Calculated properties

We ran HSE06 on KLiB2O3F2 (R32) and found that its magnetic moment per atom is 0.00 μB/atom.

We ran PBE on ScVNi2Sn2 (P-4m2) and found that its magnetic moment per atom is 0.00 μB/atom.

When CaS (Fm-3m) is measured, the volume is 23.03 Å³/atom (diffraction). We ran HSE06 on rock-salt CaS (Fm-3m) and found that its volume is 23.1 Å^3/atom.

We ran PBE on Ni2CoGa (I4/mmm) and found that its formation energy per atom is -0.19 eV per atom.